DFT results

Q: What does r²SCAN give for the Sc-Mg-Cu compound Sc4Mg3Cu (space group P4/mmm, #123)?
A: The volume is 21.9 Å³ per atom.

Q: What does r²SCAN give for calcium lead zirconium oxide (CaPbZr2O6) (space group P1, #1)?
A: The volume is 13.8 Å³ per atom.

Q: What does r²SCAN+rVV10 give for SrCa(O2)2 (space group C2, #5)?
A: The volume is 13.7 Å³ per atom.

Task: estimate the r²SCAN result for tantalum manganese germanide (TaMnGe) (space group P-62m, #189).
Answer: volume 15.0 Å³ per atom

Q: What does r²SCAN+rVV10 give for In2Sb2C4N2H16Se7 (space group C2/c)?
A: The volume is 15.5 Å³ per atom.
Experimentally, it has a volume of 15.86 Å³/atom (296 K, diffraction).

Q: What does r²SCAN give for LiSmSe2 (space group R-3m)?
A: The volume is 24.2 Å³ per atom.

Task: estimate the r²SCAN result for niobium rhenium carbide (Nb3Re2C) (space group P4132, #213).
Answer: volume 14.9 Å³ per atom

Q: What does r²SCAN+rVV10 give for Ag2HgGeSe2S2 (space group C2, #5)?
A: The volume is 24.0 Å³ per atom.

Q: What does r²SCAN+rVV10 give for LaGaBiSb (space group C2221)?
A: The volume is 28.6 Å³ per atom.

Q: What does r²SCAN+rVV10 give for alpha-arsenic monosulfide?
A: The volume is 25.0 Å³ per atom.
Experiment gives it a volume of 24.99 Å³/atom (293 K, diffraction).

Task: estimate the r²SCAN result for indium telluride (In2Te) (space group P-3m1, #164).
Answer: volume 31.1 Å³ per atom

Task: estimate the r²SCANh result for Ga3O3(PO4) (space group R3m, #160).
Answer: volume 11.0 Å³ per atom
Experimentally, it has a volume of 11.06 Å³/atom (293 K, diffraction).

Task: estimate the r²SCAN result for potassium monosilicide (KSi) (space group I41/acd, #142).
Answer: volume 30.1 Å³ per atom
Experimentally, KSi (P-43n) has a volume of 31.40 Å³/atom (293 K, diffraction).

Q: What does r²SCAN+U give for scandium vanadium oxide (Sc3VO6) (space group R-3, #148)?
A: The volume is 11.5 Å³ per atom.

Task: estimate the r²SCAN+U result for LaMo2O6 (space group P21).
Answer: volume 14.0 Å³ per atom

Q: What does r²SCAN give for yttrium platinum germanide (YPtGe) (space group Pnma, #62)?
A: The volume is 19.4 Å³ per atom.

Task: estimate the r²SCAN+rVV10 result for Na2ZnV2O7 (space group P-421m).
Answer: volume 14.1 Å³ per atom

Q: What does PBE0 give for yttrium copper scandium telluride (YCu2ScTe4) (space group P2/m, #10)?
A: The volume is 27.6 Å³ per atom.

Task: estimate the rev-vdW-DF2 result for bismuth diselenide (BiSe2) (space group C2/m, #12).
Answer: volume 27.8 Å³ per atom

Q: What does r²SCAN+rVV10 give for rubidium tin phosphide (Rb2SnP2) (space group Ibam, #72)?
A: The volume is 33.5 Å³ per atom.

Q: What does HSE06+D3 give for RhTh2Br2 (space group R-3m)?
A: The volume is 28.7 Å³ per atom.

Q: What does r²SCAN+rVV10 give for barium thorium arsenide (BaTh3As4) (space group P63/mmc, #194)?
A: The volume is 29.0 Å³ per atom.

Q: What does LDA give for AsTeS3 (space group P21/m)?
A: The volume is 21.5 Å³ per atom.

Q: What does rev-vdW-DF2 give for gallium aluminum nitride (Ga2AlN3) (space group Imm2, #44)?
A: The volume is 11.3 Å³ per atom.

Task: estimate the r²SCAN result for the Fe-Co compound Fe3Co5 (space group Cmmm, #65).
Answer: volume 11.3 Å³ per atom

Q: What does r²SCAN+rVV10 give for β-indium(II) selenide?
A: The volume is 29.6 Å³ per atom.

Task: estimate the r²SCAN result for ZrOSe (space group P213, #198).
Answer: volume 16.6 Å³ per atom

Task: estimate the r²SCAN result for ScAlGe (space group Cmcm).
Answer: volume 17.9 Å³ per atom

Task: estimate the r²SCAN+rVV10 result for lithium neodymium titanium oxide (LiNdTi2O6) (space group Pmc21, #26).
Answer: volume 11.1 Å³ per atom

Q: What does r²SCAN give for yttrium hafnium nitride (Y2HfN2) (space group Immm, #71)?
A: The volume is 16.5 Å³ per atom.

Task: estimate the r²SCAN result for scandium aluminum silicide (ScAlSi) (space group P-62m, #189).
Answer: volume 17.1 Å³ per atom

Task: estimate the r²SCAN result for the V-Be compound V8Be (space group I4/mmm, #139).
Answer: volume 12.8 Å³ per atom